Computed values

Compound; Symmetry; Case; Theory; Result; experiment
cubic TaSrO₃; -; -; r²SCAN; formation energy per atom -3.13 eV atom⁻¹; -
Cu2GeSe2S; Imm2; (010) surface; r²SCAN; r²SCAN adsorption energy E_ads of molecularly adsorbed CO₂ -0.14 eV; -
tetragonal MoAl₂O₆; P4₂/mnm; -; r²SCAN; formation energy per atom -2.73 eV atom⁻¹; -
trigonal Al₂K₂Sb₂O₇; P3̄m1; -; HSE06; "theoretical smallest valence-to-conduction band separation at the same k-point 4.77 eV; theoretical band gap including spin-orbit coupling 4.51 eV"; -
monoclinic RhGeTe₄; P2/m; -; r2SCAN+rVV10; V/N 25.2 Å3/atom; -
tetragonal BeCu₂GeS₄; I4̄; -; the study of doping limits (r2SCAN, against HSE06's band edges); "E_pin(p-type) − E_VBM 0.08 eV; n-type doping limit below the conduction band minimum 1.02 eV"; -
Zn2SiS4; I-4; (001) surface; r2SCAN+rVV10; surface energy γ 0.77 J/m^2; -
rhombohedral trinickel tellurate (Ni₃TeO₆); R3; -; r2SCAN+U; "maximum local magnetic moment 1.70 μB; μ_0M 0.00 T; energy change from FM to the most stable non-FM ordering -11 meV per magnetic atom"; ordered moment = 2.03 μB (for Ni, neutron powder diffraction)